{"compound": "Co2Ge6Ni", "space_group": "P-3m1", "method": "SevenNet-0 (machine-learned potential)", "volume per atom [A^3/atom]": 15.4}
{"compound": "AlAs3Sr3", "space_group": "Cmce", "system": "ε_[100] = -1.5%, uniaxial", "method": "r²SCAN", "longest Sr bond length in the first coordination shell [angstrom]": 3.619, "average transverse strain [%]": 0.355}
{"compound": "MoS4V", "space_group": "P-6m2", "method": "rev-vdW-DF2", "D(E) averaged from about 0.2 eV below to about 0.2 eV above EF [states/eV per atom]": 0.335, "spin polarisation near the Fermi level [%]": -34.67, "largest local spin magnetic moment μ_spin [μ_B]": 0.678}
{"compound": "O8Sc2TaV", "space_group": "I-4", "system": "(001)-plane biaxial strain: +3%", "method": "r²SCAN", "calculated band gap [eV]": 2.80}
{"compound": "GeInP", "space_group": "P6_3/mmc", "method": "PET-OMat-S (machine-learned potential)", "remark": "doubtful: it relaxed to a cell whose proportions differ from the given one's by over 8%; without LO-TO splitting", "top zone-centre optical mode [cm^-1]": 221}
{"compound": "HfW2S3Se3", "system": "sheet, +1% biaxial strain in its plane", "method": "GGA-PBE", "remark": "doubtful", "ionisation energy [eV]": 5.65}
{"compound": "BLiS2", "space_group": "P3m1", "system": "ε_[0001] = -2%, uniaxial", "method": "GGA-PBEsol", "directionally averaged hole effective mass (harmonic mean) [m_0]": 0.901}
{"compound": "TeSe5", "space_group": "C2", "system": "+0.5% biaxial strain in the (010) plane", "method": "GGA-PBEsol", "E_strain [meV atom⁻¹]": 0.250, "average in-plane stress (tensile positive) [GPa]": 0.367}
{"compound": "ordered Ta0.5Nb0.5P", "space_group": "Imm2", "method": "GGA-PBEsol", "E_f [eV per atom]": -1.07}
{"compound": "TaWCN", "space_group": "P3m1", "method": "PET-OMAD-S (machine-learned potential)", "elastic modulus C44 [GPa]": 230.7, "Poisson's ratio (Voigt–Reuss–Hill average)": 0.248, "polycrystalline longitudinal sound velocity [km/s]": 6.337, "transverse wave speed cT in a polycrystalline solid [km/s]": 3.669, "Debye characteristic temperature from elastic data [K]": 552.3}
{"compound": "O6SnSr2Ti", "space_group": "Pmm2", "system": "same cell size and shape as Ba2TiSnO6", "method": "GGA-PBEsol", "calculated band gap [eV]": 2.17}
{"compound": "ordered Si0.5Ge0.5", "space_group": "P3m1", "method": "GW (G₀W₀@PBEsol)", "calculated lowest direct band-gap energy E_dir [eV]": 1.435}
{"compound": "Cr2NbSi6", "space_group": "C222", "system": "(001)-plane biaxial strain: -1%", "method": "GGA-PBE", "longest Cr bond length in the first coordination shell [angstrom]": 2.654, "perpendicular strain ε⊥ along the (001) normal [%]": 0.478}
{"compound": "CdI2-type I2Mg", "method": "HSE06@PBE", "calculated lowest direct band-gap energy E_dir [eV]": 4.735}
{"compound": "Nb2Pd3Se8", "space_group": "Pbam", "system": "(001)-plane biaxial strain: +2%", "method": "r²SCAN", "cell length a [angstrom]": 11.23, "lattice parameter b [angstrom]": 15.69, "lattice parameter c [angstrom]": 3.581, "calculated density [g/cm³]": 5.981, "average nearest-neighbour interatomic distance [angstrom]": 2.482, "d_min(Se–first shell) [angstrom]": 2.452}
{"compound": "In3AlP4", "space_group": "P-43m", "system": "+2.4% biaxial strain in the (001) plane", "method": "r2SCAN+D3(BJ)-ATM", "calculated lowest direct band-gap energy E_dir [eV]": 1.480, "observed": "In3AlP4 (alloy, P63mc): band gap 2.05 eV (nanostructure, 300 K, cathodoluminescence)"}
{"compound": "GdGeLiO4", "space_group": "Pnma", "method": "PBE+U", "largest local spin magnetic moment μ_spin [μ_B]": 6.840}
{"compound": "MgNbSc2", "space_group": "Pmm2", "system": "at 8 GPa", "method": "rSCAN", "D(E) averaged from about 0.2 eV below to about 0.2 eV above EF [states/eV per atom]": 1.061}
{"compound": "Mo2Se8TaW", "space_group": "Pmm2", "method": "PBE+D3(BJ)", "longest Ta bond length in the first coordination shell [angstrom]": 2.568}
{"compound": "ordered MoSSe0.5Te0.5", "space_group": "P3m1", "method": "r2SCAN+rVV10", "lowest optical phonon frequency at Γ (imaginary shown as negative) [cm^-1]": 16.77}
{"compound": "Ge4PbSe5", "space_group": "I4/mmm", "method": "PET-OMat-S (machine-learned potential)", "volume per atom [A^3/atom]": 24.8}
{"compound": "ordered InTe0.25Se0.5S0.25", "space_group": "P3m1", "system": "P3m1-ordered, unlike-pair fraction 12%", "method": "r2SCAN+rVV10", "remark": "doubtful: it includes the strain energy of another functional's geometry", "energy per atom referenced to the P3m1-ordered phase with 0% unlike pairs [meV atom⁻¹]": -0.231}
{"compound": "ordered InSe0.5S0.5", "space_group": "P-6m2", "system": "(0001)-plane biaxial strain: -1%", "method": "r2SCAN+rVV10", "electron band mass [m_0]": 0.16}
{"compound": "Cd3Sb2", "space_group": "Pn-3m", "method": "GGA-PBEsol", "calculated density [g/cm³]": 6.382, "average nearest-neighbour interatomic distance [angstrom]": 2.906, "cell length a [angstrom]": 6.711, "average of the 4 shortest interatomic distances from the Cd site [angstrom]": 2.906, "observed": "Cd3Sb2 (monoclinic): density 7.07 g/cm³"}